YbPd3B2 (P6/mmm, #191)
functional: DFT (LDA)
calculated bandgap: 0.0 eV

Rb2LiAsF6 (Fm-3m), -2.4% uniaxial strain along [001]
functional: DFT-HSE06
average volume per atom: 15 Å^3/atom

TaW4Mo4 (I4/mmm, #139)
functional: DFT-r2SCAN
bulk modulus: 287 GPa

CsVCl6 (F-43m, #216)
functional: DFT-r2SCAN
bulk modulus: 7 GPa

KCdBiBr6 (P312, #149)
functional: TM
remark: doubtful
orientationally averaged effective hole mass (harmonic average): 3.817 m_e

NaYbF3 (Pm-3m, #221)
functional: r2SCAN+rVV10
remark: 4f levels left out
calculated lowest direct bandgap: 5.774 eV

Cu3Au-type Sc3In
functional: DFT-HSE06
elastic modulus C44: 38.71 GPa
ν_H: 0.317
isotropic aggregate V_P: 4.810 km/s
transverse acoustic velocity v_T in polycrystalline form: 2.488 km/s
θ_D from the mean sound velocity: 289.8 K
measured: Sc3In (P63/mmc): Debye temperature 343 K (from elastic constants, sound velocity)

La4PdO7 (C2/m, #12), uniaxial strain ∥ [100]: -3%
functional: DFT-r2SCAN
average volume per atom: 15 Å^3/atom
measured: unstrained La4PdO7 (C2/m): volume 15.51 Å³/atom (diffraction)

Ni2GaS3 (Cc, #9)
functional: WC
density of states N(E) averaged over approximately E_F ± 0.4 eV: 0.790 states/eV per atom

MgNbCo4Ga2 (P4/mmm, #123)
functional: MACE-MPA-0 (machine-learned potential)
arithmetic mean of the Voigt and Reuss shear moduli: 72.83 GPa
Young's modulus E in the Hill approximation: 187.8 GPa
elastic modulus C11: 274.2 GPa
elastic modulus C12: 54.64 GPa
elastic modulus C13: 118.6 GPa
elastic modulus C33: 205.7 GPa

Ta4RhSi (I422)
functional: DFT-r2SCAN
average volume per atom: 17 Å^3/atom

Cu3Au-type TiIr3
functional: DFT-HSE06
density of states N(E) averaged over approximately E_F ± 0.2 eV: 0.486 states/eV per atom
average electron speed at the Fermi level: 5.732 10⁵ m/s